Simulation summary

We ran DFT-r2SCAN on the (10-11) surface of Hf10Ga7 (P-31m) and found that its workfunction is 3.76 eV.

We ran r²SCAN+D4 on the (0001) surface of moncheite (platinum ditelluride) and found that its workfunction is 4.44 eV. Experiment gives PtTe2 (1T, P-3m1) a work function of 4.65 eV (single crystal, (001) face, ultraviolet photoelectron spectroscopy).

When the (0001) surface of Ti4Ta2Sn3C4 (P-6m2) is calculated with DFT-r2SCAN, the workfunction is 5.04 eV.

We ran DFT-r2SCAN on the (210) surface of Ti2MoFe (Fm-3m) and found that its workfunction is 3.91 eV.

We ran DFT-r2SCAN on the (10-10) surface of D019 WCo3 (P63/mmc) and found that its workfunction is 4.73 eV.

When the (111) surface of Zr3TiO (Pm-3m) is calculated with r²SCAN+rVV10, the workfunction is 4.32 eV.

When the (10-12) surface of Sc5Zr5N4 (P-3m1) is calculated with DFT-r2SCAN, the workfunction is 3.25 eV.

We ran DFT-r2SCAN on the (210) surface of CuAgAl (P4/nmm) and found that its workfunction is 4.28 eV.

When the (10-10) surface of Ca3Sc2Sn3 (P63/mcm) is calculated with DFT-r2SCAN, the workfunction is 3.04 eV.

When the (001) surface of CsPt3Ga4 (P4/mmm) is calculated with r²SCAN+rVV10, the workfunction is 1.62 eV.

We ran DFT-r2SCAN on the (001) surface of Ba4MnIr4Cu (P2/m) and found that its workfunction is 2.69 eV.

We ran r²SCAN+rVV10 on the (017) surface of Ni2Mn2Th5N9 (Immm) and found that its workfunction is 3.21 eV.